First-principles data

When LuAP in R32, No. 155 is calculated with DFT (PBEsol) (remark: without LO-TO splitting), the highest zone-center phonon frequency is 690 cm-1. When tetragonal Mn3Ge in I4/mmm is calculated with DFT-LDA (remark: not the ground state), the net magnetic moment is 0.83 μB/atom. When it is measured, the saturation moment per atom is 0.23 μB (D0_22, 298 K, composition Mn3.4Ge). We ran r2SCAN meta-GGA on In2AlGaAs2Sb2 in Pm, No. 6 (under biaxial strain of -3% in the (001) plane) and found that its theoretical band gap is 0.00 eV. When Sc2CS in R3m, No. 160 (biaxially strained by +2% in the (0001) plane, cell otherwise fixed) is calculated with HSE06 hybrid DFT, the theoretical band gap is 0.88 eV. When CuAgSiSe3 in P21 is calculated with HSE06 hybrid DFT, the theoretical band gap is 1.66 eV. When ZrTe2 in R-3m is calculated with r2SCAN+D3(BJ) (remark: without LO-TO splitting), the highest zone-center phonon frequency is 215 cm-1. When TiZnIn2 in P4/mmm, No. 123 is calculated with WC (remark: doubtful: differences from other cells or methods may come from unequal k-meshes, smearings or other settings), the lowest optical phonon at the zone centre (negative if imaginary) is 98.08 cm⁻¹. When CuGePS in R3m, No. 160 (+1.12% [1-100]/[11-20] shear strain) is calculated with HSE06 hybrid DFT, the lowest optical phonon at the zone centre (negative if imaginary) is 76.65 cm⁻¹. We ran r2SCAN meta-GGA on ordered In0.375Ga0.625Sb in R3m, No. 160 and found that its formation energy is -0.21 eV/atom. When BaAu2SiO3Se in P1 is calculated with DFT (PBEsol), the mean electron effective mass is 0.47 m_e. When ZnYAl4 in Immm, No. 71 is calculated with SG4, the formation energy is -0.21 eV/atom. We ran optB88-vdW on cobalt monoboride in Cmcm, No. 63 and found that its volume is 7.8 Å³/atom. Measurements on CoB (Pnma) find a volume of 7.86 Å³/atom (diffraction).